## Mn2Sb2Te5 in P-3m1, no. 164, +1.5% [1-100]/[0001] shear strain
HSEsol results
net magnetization: 1.11 μ_B/atom

## Gd2CF2 in P-3m1, no. 164
SevenNet-l3i5 (machine-learned potential) results
ΔEf: -2.42 eV/atom

## NaSbF4 in R-3m
DFT-LDA results
remark: without LO-TO splitting
highest-frequency Γ mode without LO–TO splitting: 444 cm⁻¹

## SnCSi6 in R3m, no. 160
MACE-MPA-0 (machine-learned potential) results
bulk modulus B0: 74 GPa

## LiVI4, sheet
AM05 results
remark: not the ground state
electron work function: 5.19 eV

## LaAl2Ge2 (lanthanum aluminum germanide) in P-3m1, no. 164, +1.5% isotropic strain within the (0001) plane
GGA-PBEsol results
lattice constant a: 4.338 Å
length of lattice vector c: 6.858 Å
calculated density: 5.024 g cm⁻³
average nearest-neighbor distance: 2.669 Å
shortest Al–X distance (X in the first shell): 2.559 Å
longest Al–X distance (X = first-shell neighbor): 2.580 Å
measured: unstrained LaAl2Ge2 (P-3m1): a = 4.297, c = 7.013 Å (diffraction)

## Li4Cl3Br in Cmmm, no. 65, [100] axis strained uniaxially by -1%
vdW-DF2 results
theoretical band gap Eg: 5.40 eV

## ZnSnPSb in I2_12_12_1, no. 24
r²SCAN+rVV10+SOC results
remark: doubtful: so small a gap may close between the k-points
theoretical band gap Eg: 0.07 eV

## CuPt-ordered Ga2PAs in R3m, no. 160
r²SCAN results
theoretical lowest direct band-gap energy E_dir: 1.163 eV
measured: GaP0.5As0.5 (alloy, F-43m): smallest direct gap 2.04 eV (polycrystal, 1e+17 carriers per cm³, 300 K, electroreflectance)

## PbSn in R-3m, -3% biaxial strain in the (10-10) plane
GGA-PBE results
electronic density of states near the Fermi level (within about 0.2 eV): 0.533 states/eV per atom
⟨vF⟩: 12.97 10⁵ m/s
⟨σ∥⟩ (tension positive): -0.832 GPa

## lead(IV) fluoride (PbF4), 2D sheet
PET-OMat-S (machine-learned potential) results
remark: without LO-TO splitting
highest-frequency Γ mode without LO–TO splitting: 604 cm⁻¹

## PtNi3Ge2Si2 in Pm, no. 6, -1.5% isotropic strain within the (001) plane
GGA-PBE results
lattice constant a: 5.310 Å
cell length b: 3.441 Å
length of lattice vector c: 5.971 Å
calculated density: 8.715 g cm⁻³
average nearest-neighbor distance: 2.347 Å
shortest Si–X distance (X in the first shell): 2.255 Å